crystal & symmetry & functional & volume [Å³/atom] & experiment \\
\hline
SiSe$_2$ & I$\bar{4}$2d, tetragonal & PBE+D3(BJ) & 25 & SiSe2 (Ibam): volume 28.25 Å³/atom (diffraction) \\